Computed values

VW₂MoS₈ [P6̄m2], fixed NbW₂MoS₈ cell by PBE+D3(BJ) -> DOS within ~0.4 eV of EF 0.149 states/eV per atom, spin polarisation of the electronic states near the Fermi level -26.19 %, maximum local spin moment 0.743 μ_B
wurtzite AlP by GW (G0W0@PBE) -> calculated lowest direct bandgap 3.220 eV; vs measured: AlP (F-43m): smallest direct gap = 3.62 eV (experimental value from Madelung's handbook)